Ba$_2$TeCl$_2$ (space group #164) by WC → volume 35.9 Å³/atom
SrMg$_2$ (space group #141) by MS-PBEl → volume 32.4 Å³/atom; vs lab value: SrMg2 (P63/mmc): volume = 31.40 Å³/atom (diffraction)
Co$_2$TiTa$_3$ (space group #42) by LDA → volume 14.5 Å³/atom
Zn$_4$AuZr (space group #191) by r2SCAN → volume 16.0 Å³/atom
PbCdSe$_2$ (space group #123) by HSE06 → volume 26.3 Å³/atom
SnCoCa (space group #129) by HSE06 → volume 24.1 Å³/atom
indium vanadate (space group #63) by LDA → volume 13.1 Å³/atom; vs lab value: volume = 13.53 Å³/atom (diffraction)
Zn$_4$MgS$_3$Se$_2$ (space group #160), +3.6% uniaxial deformation along [1-100] by OFR2 → volume 21.3 Å³/atom
CoCu5 (space group P4/mmm), +2.25% uniaxial strain along [001] by MEAM (force field) → volume 11.8 Å³/atom
NbTiGe2 (space group P2/m) by PBEsol → volume 16.0 Å³/atom
Al$_8$Pt$_3$Ni (space group #221) by r2SCAN → volume 16.6 Å³/atom
CaF2-type cobalt disilicide, -2% uniaxial deformation along [111] by HSE06 → volume 12.3 Å³/atom; vs lab value: unstrained CoSi2 (Fm-3m): volume = 12.87 Å³/atom (diffraction)